First-principles data

At the PBE+U level, Ba2EuGd4O9 in R3 shows a largest spin moment on one atom of 6.850 μB. According to DFT-HSE06, cubic cesium manganese trifluoride (remark: not the ground state) has a largest spin moment on one atom of 4.321 μB. In experiments on it, the ordered moment is 4.77 μB (for Mn, 10 K, neutron powder diffraction). At the DFT-PBE level, Sc₂BiTiO₆ in R32 (at the lattice parameters of TiYSc₂O₆) shows a largest spin moment on one atom of 0.409 μB. At the DFT-PBE level, MnCdS₂ in R-3m (at the lattice parameters of CdMnSe₂) shows a largest spin moment on one atom of 4.374 μB. According to DFT-HSE06, CoLiCs₂F₆ in R-3m (-1% equibiaxial strain in (0001)) (remark: doubtful: the run may have ended in a false, metastable or unconverged electronic or spin state) has a largest spin moment on one atom of 3.204 μB. According to DFT-r2SCAN, Ca3Fe2O6 in I4/mmm has a largest spin moment on one atom of 3.850 μB. According to DFT-PBEsol, AlMn₂As₃ in P-6m2 (P = 3 GPa) has a largest spin moment on one atom of 2.683 μB. At the DFT-r2SCAN level, SnNi₃Rb₂F₁₂ in R-3m shows a largest spin moment on one atom of 1.760 μB. According to PBE+U, Cu₂EuGeS₄ in P3₁21 has a largest spin moment on one atom of 6.740 μB. At the DFT-r2SCAN level, Fe₃Ba₂KO₆ in Fmmm shows a largest spin moment on one atom of 3.520 μB. At the DFT-HSE06 level, Fe₂BiTiO₆ in R3 (P = 6 GPa) (remark: not the ground state) shows a largest spin moment on one atom of 3.950 μB. According to PBE+U, MnSr₂Si₂O₈ in P4bm has a largest spin moment on one atom of 2.900 μB.